compound	symmetry	system	method	remark	calculated bandgap [eV]	measured
intermetallic MnCo₇	P-6m2, No. 187	-	MS-PBEl	-	0.00	-
BaLuTe₂H	P4/mmm, No. 123	at the lattice parameters of BaLuTe₂F	r2SCAN meta-GGA	-	1.30	-
Pt2NiSn	P4/mmm	-	DFT-LDA	-	0.00	-
MgHgPb2P4	I-4	-	HSEsol	-	0.19	-
intermetallic BaIrRh₂In₄	R-3m, No. 166	+4.5% biaxial (11-20) strain at constant perpendicular cell length	DFT (PBEsol)	-	0.00	-
CoRu2Sb	Fm-3m	+3% biaxial strain in the (111) plane	HSE06 hybrid DFT	-	0.00	-
Ge₅Si₄C₃	Pm, No. 6	-	vdW-DF2	-	0.00	-
CaPd4O8	R-3m	on the lattice of BaPd4O8	HSE06 hybrid DFT	-	0.00	-
Pt2BiN3	P21	-	r2SCAN meta-GGA	-	0.00	-
zinc lead tin telluride (ZnPb₂SnTe₄)	P2/m, No. 10	-	HSE06 hybrid DFT	-	0.00	-
gold aluminum gallium oxide (Au₂AlGaO₄)	R-3m, No. 166	-	HSE06 hybrid DFT	-	1.38	-
hafnium tungsten vanadium carbide (HfWV₂C₄)	C2/m, No. 12	-	HSE06 hybrid DFT	-	0.00	-
stannite Cu₂CdGeTe₄	-	under uniaxial strain of +2% in the [001] direction	r2SCAN meta-GGA	doubtful: the gap is so narrow that the bands may be crossed or inverted	0.10	-
Si2H4O2SSe	Pc	-	DSH	-	5.54	-
palladium titanium germanide (PdTi₇Ge₄)	P-3m1, No. 164	-	r2SCAN meta-GGA	-	0.00	-
Ga₂ScAl₃N₄P₂	Cm, No. 8	-	HSE06 hybrid DFT	-	0.80	-
Ba₂InSbO₆	P4/mmm, No. 123	-	HSE06 hybrid DFT	-	1.11	-
C₈H₇SbS₂	P2₁, No. 4	-	HSE06+D3	-	1.64	-
intermetallic Pd₆CuAuIn₂	P-1, No. 2	biaxially strained by -0.8% in the (001) plane	HSE06 hybrid DFT	-	0.00	-
gold silver indium antimonide (Au₃AgIn₃Sb₂)	C222₁, No. 20	-	BLYP	-	0.00	-
KRbCd₂Ir₂Cl₁₂	C2, No. 5	under uniaxial strain of +2% in the [100] direction	HSE06 hybrid DFT	-	3.82	-
tantalum ruthenium phosphide (TaRu₂P₂)	P-3m1, No. 164	at the lattice parameters of TaNi₂P₂	HSE06 hybrid DFT	-	0.00	-
Ga2Al4N3As3	Cm	-	N12	-	0.00	-
Mn2Co2Ni5	C2/m	-	PBEsol+DMFT	-	0.00	-
Ba3Mg2Cu2Bi4	P-3m1	-2% biaxial strain in the (0001) plane	vdW-DF2	-	0.00	-
yttrium tin telluride (Y₂SnTe₄)	Cm, No. 8	at 0.5 gigapascals	revM06	-	2.39	-
BaSnO3	R-3	at 20 GPa	DD-RSH-CAM	-	6.13	BaSnO3 (Pm-3m) at ambient pressure: band gap = 3.0 eV
potassium sodium bismuth phosphide (K₆Na₆BiP₃)	Cm, No. 8	-	DFT (PBEsol)	doubtful: the gap is so narrow that the bands may be crossed or inverted	0.12	-
intermetallic Sc₂PdRh	P4/mmm, No. 123	at the lattice parameters of Sc₂NiPd	r2SCAN meta-GGA	-	0.00	-
lanthanum manganese oxide (La₂Mn₂O₅)	Pbam, No. 55	-	r2SCAN meta-GGA	-	0.00	-
hafnium vanadium telluride (Hf₃VTe₈)	R-3m, No. 166	-	rev-vdW-DF2	-	0.00	-
strontium tin oxide (Sr₂SnO₄)	P4₂/ncm, No. 138	-	PBEsol0	-	5.25	Sr2SnO4 (Cmce): optical gap = 4.6 eV (roughly, at an unstated temperature, by optical absorption)